Simulation summary

Compound; Space group; Case; Theory; Remark; Result; measured
AlB3N4; Imm2; -; vdW-DF; -; computed minimum direct band gap 3.196 eV; -
LiCa2Al; Fm-3m, no. 225; -; r²SCAN; -; computed energy band gap 0.0 eV; -
MoRu; P4/mmm, no. 123; -; PBE; -; "D(E) averaged from about 0.2 eV below to about 0.2 eV above EF 1.061 states/eV per atom; ⟨vF⟩ 6.044 10⁵ m/s"; -
AlWN2; P-3m1, no. 164; -; PET-OMat-S (machine-learned potential); without LO-TO splitting; highest-frequency Γ mode without LO–TO splitting 699 cm^-1; -
demicheleite-(Br) (BiSBr); Pnma, no. 62; (100) in-plane biaxial strain of -4.5%; PBE+D3(BJ); without LO-TO splitting; highest-frequency Γ mode without LO–TO splitting 295 cm^-1; BiSBr (Pnma): highest zone-centre phonon = 287 cm⁻¹ (at room temperature, by Raman spectroscopy, on crystals)
TiVO4; I-4m2, no. 119; relaxed from the Pmn2_1 phase; PBEsol; -; heat of formation -2.7 eV per atom; -
HfTiO4; P-4m2, no. 115; -; SevenNet-0 (machine-learned potential); -; volume 11 A^3/atom; -
kieserite-type H2CoSeO5; -; -; HSE06; -; net spin moment 0.3 Bohr magnetons per atom; -
KLiSnN2; P-4m2, no. 115; (100) in-plane biaxial strain of +1%; PBEsol; -; "energy difference ΔE with respect to the unstrained lattice 1.095 meV per atom; direction-averaged in-plane stress σip (positive for tension) 1.186 GPa"; -
Ge2SiN4; P2_1/m, no. 11; (001) in-plane biaxial strain of +1.5%; SevenNet-l3i5 (machine-learned potential); -; volume 12 A^3/atom; -
W2MoO9; Cmmm, no. 65; +1% uniaxial deformation along [010]; PBE; -; volume 15 A^3/atom; -
Ti3VC2N2; R3m; -4.5% biaxial strain in the (0001) plane; PET-MAD-S 1.6 (machine-learned potential); -; volume 9 A^3/atom; -
CuPt-ordered GaAlAs2; -; -; PBEsol; -; volume 23 A^3/atom; -
SnPbO2; P4mm; -3% biaxial strain in the (001) plane; HSE06; -; computed minimum direct band gap 2.442 eV; -
MoSb2; Pnnm, no. 58; -; TPSS; -; D(E) averaged from about 0.2 eV below to about 0.2 eV above EF 0.784 states/eV per atom; -
TaNbC2; R-3m, no. 166; -; LDA; -; "D(E) averaged from about 0.2 eV below to about 0.2 eV above EF 0.336 states/eV per atom; ⟨vF⟩ 7.524 10⁵ m/s"; -
GeSi2N4; Pm, no. 6; (100) in-plane biaxial strain of +0.5%; GFN1-xTB (tight binding); -; volume 12 A^3/atom; -
TiPO4; Cmcm, no. 63; (010) in-plane biaxial strain of +1%; PBEsol; -; "longest O bond length in the first coordination shell 1.582 Å; out-of-plane strain ε⊥ for the (010) orientation -0.870 %"; -
Ge3Si3N8; P-6, no. 174; (0001) in-plane biaxial strain of +1%; optB88-vdW; -; computed minimum direct band gap 2.803 eV; -
Gd2Ga3Ge4; Cmce, no. 64; -; PBE+U; -; volume 21 A^3/atom; -
LaMnGa2; P4/mmm; -1.2% biaxial strain in the (001) plane; PBEsol; -; net spin moment 0.8 Bohr magnetons per atom; -
Fe3PdB2; Fmm2; -; PBEsol; -; heat of formation -0.2 eV per atom; -
ZrWGe; P3m1; -; PW91; doubtful: it includes the strain energy of another functional's geometry; heat of formation 0.1 eV per atom; -
Ni2AuSn; Fm-3m, no. 225; -; r²SCAN; -; "C44 69.02 GPa; isotropic Poisson ratio (VRH) 0.417"; -